Calculated properties

HSE06 hybrid DFT run on LiSbO3 [R-3c] finished: volume = 10 Å³ per atom; vs measured: LiSbO3 (Pnna): volume 10.78 Å³/atom (diffraction)
r2SCAN meta-GGA run on AgCuCo4 [P4/mmm] finished: volume = 12 Å³ per atom